First-principles data

* HfRh (Pm-3m): LAK E_form -0.86 eV/atom [lab value: formation enthalpy = -191.6 kJ/mol (experimental value quoted from Topor and Kleppa)]
* potassium metal (Im-3m): BLYP (remark: from a calculation that gave no moduli) elastic modulus C11 3.4 GPa, elastic modulus C12 3.1 GPa, elastic modulus C13 3.1 GPa, elastic modulus C33 3.4 GPa, elastic modulus C44 2.3 GPa, elastic modulus C66 2.3 GPa [lab value: C11 = 3.69 GPa (single crystal, 298 K), C12 = 3.14 GPa (bcc, single crystal, 298 K), C44 = 1.9 GPa (bcc, 298 K)]
* AlB2-type vanadium diboride: r²SCAN-L E_form -0.71 eV/atom [lab value: formation enthalpy = -0.7044 eV/atom (hexagonal)]
* Ba2TiGe2O8 (Cmm2): r²SCAN+D4 ε_s 19.9
* Gd3Ga5O12 (Ia-3d): r²SCAN+D3 spin contribution to the Gd magnetic moment 6.88 μB
* epsilon-Cu3Sn (Cmcm): r2SCAN V/N 14.0 Å^3/atom [lab value: volume = 14.29 Å³/atom (293 K, diffraction)]
* ErFeO3 (Pnma): RPBE (remark: in its own antiferromagnetic order; 4f moments left out) magnetization M 0.00 μ_B/atom
* I6TeTl2 (P2_1/c): PBEsol cell length a 7.579 Å, lattice parameter b 8.389 Å, c 13.287 Å, angle β between lattice vectors a and c 123.90 deg [lab value: a = 7.765, b = 8.174, c = 13.756 Å (X-ray powder diffraction, on the paper's own axes)]
* geikielite (MgTiO3) (R-3), on the r2SCAN structure: LC-ωPBE computed minimum vertical gap between the valence and conduction bands 10.88 eV [lab value: band gap = 3.7 eV (298 K)]
* TiMn2 (P63/mmc): RPBE E_form -0.25 eV/atom [lab value: formation enthalpy = -87 kJ/mol, or -0.3 eV per atom (give or take 0.023, at 298 K, by drop calorimetry)]
* ZrSe3 (P21/m), on the r2SCAN+rVV10 structure: DD-RSH-CAM with spin-orbit coupling computed minimum vertical gap between the valence and conduction bands 1.39 eV
* α-CsCl (Pm-3m): PBE+D3 V/N 35.3 Å^3/atom [lab value: volume = 35.04 Å³/atom (diffraction)]